Simulation summary

Task: estimate the r2SCAN result for the (10-12) face of hexagonal ScAgPb (#186) (remark: on the Ag side of (10−12), nearest to Ag and Sc).
Answer: E_ads(dissociated CH4, adjacent fragments, r2SCAN) -0.06 eV

Task: estimate the VASP (PBE) result for the −1 charge state of the NV defect in diamond.
Answer: axial zero-field splitting 2973 MHz and anisotropic hyperfine constant b of ¹³C at C1 26.5 MHz

Q: What does PBEsol give for NaSrBi2O6 (Pmc21)?
A: The density is 7.24 g/cc and the density of states at the Fermi level is 0.14 per eV per atom.

Task: estimate the optB86b-vdW result for rhombohedral lutetium oxide chloride (#166).
Answer: heat of formation -3.26 eV atom⁻¹
Experimentally, it has a formation enthalpy of -987.3 kJ/mol (solution calorimetry in 1.000 N HCl).

Task: estimate the RPBE result for the (101) face of tetragonal Ta3Ni4Sn4 (#121).
Answer: Ead of Cl using RPBE -1.95 eV, OH adsorption energy using the revised PBE functional of Hammer, Hansen and Nørskov -1.46 eV and difference in adsorption energy (Cl minus OH) calculated with the RPBE functional -0.49 eV

Task: estimate the r²SCAN+rVV10 result for trigonal BaPdTeO6 (#149).
Answer: theoretical band-gap energy 2.04 eV

Task: estimate the HSE06+D3 result for Bi3O2Cl5 (P-1).
Answer: volume 23.1 Å^3/atom

Task: estimate the r²SCAN+rVV10 result for tetragonal RaSrSbH (#129).
Answer: total magnetic moment per atom 0.00 μ_B/atom